r2SCAN+rVV10 run on La5Ge2P2 (#64) finished: bulk modulus = 67 GPa
r2SCAN run on ScHf5Co6 (#71) finished: states at the Fermi level per eV per atom of its element (Sc 3d) = 0.32, states at the Fermi level per eV per atom of its element (Hf 5d) = 0.40, states at the Fermi level per eV per atom of its element (Co 3d) = 0.14
HSE06 run on AuRhTe4 (P2/m) finished: calculated band gap = 0.00 eV
r2SCAN run on EuGd2O4 (#227) finished: net moment = 0.00 μB/atom; vs expt.: EuGd2O4 (Pnma): saturation moment per atom = 3 μB (powder, in a saturating field, DC magnetization down to 2 K)